At the r²SCAN level, H at an interstitial site (Hᵢ) in Ca₆MnN₅ (P6₃/mcm, no. 193) shows a binding energy for single-H insertion of -0.01 eV, a ΔV_rel(H_i) of 0.3 Å3 and a ΔM_tot of the cell on adding one H atom of 1 Bohr magnetons.
At the r²SCAN level, the (001) surface of orthorhombic CaTiO3 (Pnma) shows a r2SCAN-calculated energy of nondissociative adsorption of H₂ of -0.08 eV.
According to r²SCAN+U, LiScCr₂O₈ (C2/m, no. 12) (species: O2) has an energy required to liberate one O₂ molecule of 0.81 eV per molecule and a relative mass loss Δm/m0 for the first O₂ release step of 8.5 %.
According to r²SCAN+U, Ti₇RuSi₈O₂₈ (P1, no. 1) (remark: the magnetic order is undecided) has a site magnetic moment (max.) of 0.72 Bohr magnetons, a μ0M of 0.00 T and a min(E_non-FM) − EFM of -4 meV per magnetic atom.
At the r²SCAN+U level, Ba₂HoCu₂CoO₇ (Pmmm, no. 47) shows an atomic volume of 13.3 Å³ per atom.
At the the study of a defect (r²SCAN, against HSE06's band edges) level, interstitial H in AgHg2AlS4 (I-42m) shows a defect formation energy E_f (EF at midgap, most favorable chemical potentials) of 0.67 eV.
According to PET-MAD, the (0 0 1) face of TaPd₂Cu (Pmmn, no. 59) has a ΔE_ads of undissociated H₂O (relaxed and computed with an ML potential) of -0.67 eV.
According to HSE06, Y15MoO18(O2)7 (Cm) has a calculated energy gap of 2.19 eV.
According to r²SCAN+U, SrNi₂(AsO₄)₂ (R3̄, no. 148) has an incompressibility of 73 GPa.
Experiment gives PbWO4 (I41/a) an optical gap of 4.2 eV (room-temperature reflectance maximum). At the r²SCAN level, scheelite-type PbWO4 (I41/a) shows a calculated energy gap of 3.67 eV.
According to r²SCAN+D4, CdC₄N₂H₁₄Cl₄ (P2₁/c, no. 14) has a calculated energy gap of 4.11 eV.
At the r²SCAN with the RPA's correction level, a neutral N vacancy in Zr3CdN (Pm-3m) shows a RPA-corrected nitrogen vacancy formation energy of 4.34 eV.